Calculations on Cs2TlSbCl6 in Fm-3m with DFT-HSE06 yield a calculated least direct gap of 2.06 eV.
With r2SCAN+rVV10, we obtain for MnCrTeSeI in Pnma a calculated least direct gap of 0.69 eV.
With DFT-HSE06, we obtain for Au7P10I in P-62m a calculated least direct gap of 1.19 eV.
With r2SCANh, we obtain for Na2ZnCl4 in I-4 a calculated least direct gap of 5.96 eV, a density of 2.05 g/cm³ and an energy above competing phases of 77 meV/atom.
With DFT-HSE06, we obtain for ordered Rb0.5Li0.5YS2 in R-3m a calculated least direct gap of 3.91 eV.
With DFT-HSE06, we obtain for CsZn4AsP2 in P4/mmm a calculated least direct gap of 0.94 eV.
Experiment gives RhTeCl (Cm) a band gap of 0.7 eV (295 K, transmission EELS onset). Calculations on RhTeCl in P-3m1 with DFT-HSE06 yield a calculated least direct gap of 2.17 eV.
With r2SCAN+rVV10, we obtain for Cs2RbCaCl5 in Pmc21 (nonmagnetic calculation) a calculated least direct gap of 5.22 eV.
With DFT-HSE06, we obtain for TlPbBr3 in Cmcm a calculated least direct gap of 3.26 eV.
With r2SCAN+U, we obtain for Co(ClO2)(ClO4)Cl in P21/m a calculated least direct gap of 1.28 eV.
Calculations on K3Ag3As2 in R-3m with DFT-HSE06 yield a calculated least direct gap of 1.82 eV, a density of 4.30 g/cm³ and an energy above competing phases of -62 meV/atom.
When MgMoO4 (C2/m) is measured, the band gap is 4.97 eV (single crystal, optical absorption edge). Calculations on MgMoO4 in F-43m with DFT-HSE06 yield a calculated least direct gap of 6.14 eV.
Calculations on BiBeCl5 in P21/c with r2SCAN+rVV10 yield a calculated least direct gap of 3.63 eV.
With r2SCAN+U, we obtain for FeSnF5 in I4 a calculated least direct gap of 1.91 eV.
Calculations on P2O2F4 in P1 with r2SCAN+D4 yield a calculated least direct gap of 6.09 eV.
Calculations on KAgC2O5 in P1 with DFT-r2SCAN yield a calculated least direct gap of 3.22 eV.